DFT results

formula & symmetry & system & measured & theory & remark & result \\
\hline
barium manganate(V) & No. 166 & - & - & constrained RPA (on PBEsol's bands without spin) & - & U_cRPA (frontier d bands) 3.3 eV; cRPA Hund's coupling J for the frontier d bands 0.37 eV; correlation strength U/W of the frontier d bands from constrained RPA 6.07; interionic electron-transfer cost normalised to the hopping-induced spread of the orbitals 7.52 \\
calcium hydride iodide & No. 129 & - & - & r²SCAN+rVV10 & - & vacuum level offset ΔE$_{vac}$ between the two sides of an isolated layer 0.00 eV \\
KNbO3 & Pm-3m & - & KNbO3 (P4mm): volume 12.98 Å³/atom (diffraction) & DFT (PBE) & - & cell volume per atom 13 Å^3/atom \\
Sn$_2$Ir$_2$HfSb & No. 160 & - & - & r2SCAN meta-GGA & - & E$_f$ -0.6 eV/atom \\
MoBr2Cl & C2/c & - & - & r²SCAN+U+rVV10 & - & D$_{calc}$ 4.74 g/cm^3; formation energy with respect to competing phases 96 meV/atom \\
Cs2LuInCl6 & Fm-3m & - & - & r2SCAN meta-GGA & - & E$_f$ -2.2 eV/atom \\
Mo$_3$NiTe$_4$ & No. 2 & - & - & DFT (PBE) & - & D$_{calc}$ 7.66 g/cm^3; formation energy with respect to competing phases 13 meV/atom; cohesive energy 4.39 eV/atom; total density of states (TDOS) at E$_F$ 0.53 per eV per atom \\
cesium telluride & No. 136 & - & Cs2Te (Pnma): density 4.3 g/cm³ (pycnometric) & r2SCAN meta-GGA & - & D$_{calc}$ 2.97 g/cm^3; formation energy with respect to competing phases 121 meV/atom \\
MnCeC & No. 131 & - & - & r2SCAN meta-GGA & - & current spin polarization along the optimal direction 0.0 %; maximal altermagnetic spin-splitting energy 0.00 eV; avg. altermagnetic splitting ΔE$_{avg}$ 0.000 eV; energy of the lowest non-altermagnetic order relative to the lowest altermagnetic order -114.9 meV per magnetic atom \\
ThHoAsSe & No. 123 & - & - & r2SCAN meta-GGA & - & cell volume per atom 25 Å^3/atom \\
InHg$_2$TlTe$_4$ & No. 121 & - & - & DFT (PBE) & - & net magnetization 0.0 μB per atom \\
Ni$_5$Li$_2$H$_7$ & No. 12 & - & - & r2SCAN meta-GGA & - & cell volume per atom 6 Å^3/atom \\
LuRh$_2$Sb (lutetium rhodium antimonide) & No. 225 & - & - & r2SCAN meta-GGA & - & D$_{calc}$ 11.94 g/cm^3; formation energy with respect to competing phases 33 meV/atom; cohesive energy 5.22 eV/atom; total density of states (TDOS) at E$_F$ 0.88 per eV per atom \\
B$_9$O & No. 63 & - & - & HSE06 hybrid DFT & - & computed E$_g$ 3.3 eV \\
Pd$_4$BaGe$_4$ & No. 87 & - & - & r2SCAN meta-GGA & - & E$_f$ -0.5 eV/atom \\
CoFe$_3$ScLu & No. 166 & - & - & r2SCAN meta-GGA & - & D$_{calc}$ 8.25 g/cm^3; formation energy with respect to competing phases 3 meV/atom; cohesive energy 4.71 eV/atom; total density of states (TDOS) at E$_F$ 0.29 per eV per atom \\
arsenic trioxide & No. 160 & - & As2O3 (P21/c): volume 15.41 Å³/atom (diffraction) & r²SCAN+D4 & - & cell volume per atom 18 Å^3/atom \\
IrBaSbF & No. 123 & - & - & r2SCAN meta-GGA & - & cell volume per atom 23 Å^3/atom \\
CsInBiSb & C2/m & temperature: 300, doping: 20 & - & r2SCAN meta-GGA & - & computed E$_g$ with SOC (negative values indicate band overlap) -0.02 eV \\
double perovskite IrNiSr$_2$O$_6$ & No. 14 & - & - & DFT (PBE) & - & maximum local magnetic moment 1.48 μ_B; saturation magnetisation μ_0M_s 0.00 T; ferromagnetic stabilization energy relative to the lowest competing magnetic order -25 meV per magnetic atom \\
RuCoV$_2$ & No. 225 & - & - & DFT-LDA & - & net magnetization 0.5 μB per atom \\
CoSr$_2$O$_2$Cl$_2$ & No. 139 & - & - & r²SCAN linear response, Monte Carlo & - & T_N (linear response) 169 K \\
Sn$_2$AcBr$_7$ & No. 6 & - & - & r²SCAN+rVV10 & - & net magnetization 0.0 μB per atom \\
WBaF$_6$ & No. 12 & - & - & r²SCAN+U & the magnetic order is undecided & net magnetization 0.2 μB per atom \\
TiMnIr2 & Fm-3m & - & - & r²SCAN+rVV10 & - & cell volume per atom 14 Å^3/atom \\
OsRb$_2$O$_5$ & No. 107 & - & - & DFT (PBE) & - & D$_{calc}$ 4.17 g/cm^3; cohesive energy 4.58 eV/atom \\
Re$_3$Te$_2$Cl$_5$ & No. 82 & - & - & r²SCAN+rVV10 & - & net magnetization 0.0 μB per atom \\
magnesium pyrosulfate & No. 8 & - & - & HSE06 hybrid DFT & - & cell volume per atom 17 Å^3/atom \\
Sb$_6$O$_{13}$ & No. 44 & - & - & r2SCAN meta-GGA & - & cell volume per atom 14 Å^3/atom \\
Ag$_2$CsSb & No. 141 & - & - & r2SCAN meta-GGA & - & shear elastic modulus 5 GPa; modulus of elasticity 15 GPa \\
VIrCl$_6$ & No. 148 & - & - & r²SCAN+U & - & cell volume per atom 21 Å^3/atom \\
AlYbLaO$_4$ & No. 107 & - & - & the free ion's multiplets & - & effective paramagnetic moment μ$_{eff}$ of the isolated f-electron ion at 300 K 0.00 μ_B \\